rock-salt SnTe (space group No. 225) by r²SCAN+D3 → formation energy -0.28 eV/atom [observed: formation enthalpy -61.2 kJ/mol (NaCl structure (B1), 298 K)]
In₂Na₂GeS₆ (space group No. 9) by MS2 → formation energy -0.83 eV/atom
SnCoCu₂S₄ (space group No. 121) by DFT (r2SCAN) → formation energy -0.47 eV/atom
GaPd₂ (space group No. 62) by DFT (r2SCAN) → formation energy -0.64 eV/atom [observed: formation enthalpy -193.2 kJ/mol (powder, direct synthesis calorimetry)]
L21 AlZrNi₂ by DFT (PBEsol) → formation energy -0.62 eV/atom
AuTeI (space group No. 14) by r²SCANh → formation energy -0.17 eV/atom
cubic Laves phase Al₂La by DFT (r2SCAN) → formation energy -0.54 eV/atom [observed: formation enthalpy -0.52 eV/atom (298 K)]
cubic Laves phase Al₂Ce by MS2 → formation energy -0.49 eV/atom [observed: formation enthalpy -175.73 kJ/mol (298 K)]
Nb₃CuO₈ (space group No. 14) by DFT (PBEsol) → formation energy -2.40 eV/atom
ZnErCsTe₃ (space group No. 63) by HSE06, corrected for spin-orbit coupling → formation energy -1.28 eV/atom
fluorite-type SrCl₂ by BEEF-vdW → formation energy -2.70 eV/atom [observed: formation enthalpy -828.9 kJ/mol, or -2.864 eV/atom (cubic, 298 K)]
dimorphite (As₄S₃) by PBE+D3 → formation energy -0.07 eV/atom
Co₂SiO₄ (space group No. 62) by BLYP → formation energy -1.62 eV/atom [observed: formation enthalpy -1408 kJ/mol (298 K)]
α-IrNa₂O₃ by DFT (PBE) → formation energy -1.19 eV/atom
rhombohedral Bi2Te3 (space group R-3m) by r²SCAN0 → formation energy -0.26 eV/atom [observed: formation enthalpy -78.24 kJ/mol (298 K)]
neighborite (MgNaF₃) by PBE0 → formation energy -3.38 eV/atom [observed: formation enthalpy -1702 kJ/mol (powder, 298 K, precipitation calorimetry)]